| Compound | Space group | Case | Functional | Result |
|---|---|---|---|---|
| TbZrO₃Cl | C2/m, no. 12 | ion: H, by: interstitial, directions: 1 | r2SCAN (on a learned potential's structures, which DFT didn't relax again where its forces were small, with any size correction from that potential's own relaxations) | interstitial H migration barrier along the lowest-energy path 1.085 eV |
| MgZn₂Te₂Se | Cmc2₁, no. 36 | - | r2SCAN+rVV10 | density 4.90 g/cc; E_hull (compound itself excluded from the hull) 47 meV per atom; energy of cohesion 2.93 eV atom⁻¹ |
| Ba3SnO4 | P21/c | (011) surface | r2SCAN | surface formation energy 0.54 J m⁻² |
| MgAl₂Se₂S₂ | R3̄m, no. 166 | - | a hybrid's calculation of manganese's light (HSE06 ΔSCF on r2SCAN+U's structure, scaled to measurement) | photon energy of Mn(II) emission 1.475 eV |